Calculated properties

Task: estimate the PBEsol result for Pt₂Ga₃ [P-3m1] (biaxially strained by -0.75% in the (0001) plane).
Answer: resistivity ρ at 300 K 15 micro-ohm cm

Task: estimate the PBEsol result for B2 RuGa (biaxially strained by +1% in the (110) plane).
Answer: resistivity ρ at 300 K 12 micro-ohm cm

Q: What does r2SCAN give for Ru₂GeTi [P4/mmm]?
A: The resistivity ρ at 300 K is 27 micro-ohm cm.

Q: What does r2SCAN give for bcc Rb?
A: The resistivity ρ at 300 K is 5 micro-ohm cm.
When it is measured, the resistivity is 12.5 μΩ cm (bcc, 293 K).

Q: What does PBEsol give for cubic ReO₃ (biaxially strained by -1% in the (111) plane) (remark: doubtful)?
A: The resistivity ρ at 300 K is 5 micro-ohm cm.
Experimentally, unstrained ReO3 (Pm-3m) has a resistivity of 9.2 μΩ cm (295 K).

Task: estimate the r2SCAN result for rock-salt ZrC [Fm-3m] (at 2 GPa).
Answer: resistivity ρ at 300 K 18 micro-ohm cm
In experiments on ZrC (Fm-3m) at ambient pressure, the resistivity is 68 μΩ cm.

Task: estimate the r2SCAN result for B2 YZn [Pm-3m] (uniaxially strained by +3% along [001]).
Answer: resistivity ρ at 300 K 43 micro-ohm cm
In the lab, unstrained YZn (β' (ordered beta-brass type), Pm-3m) shows a resistivity of 30 μΩ cm (single crystal, 298 K, approximate value).

Q: What does PBEsol give for Hf₂TiC₃ [P-3m1]?
A: The resistivity ρ at 300 K is 15 micro-ohm cm.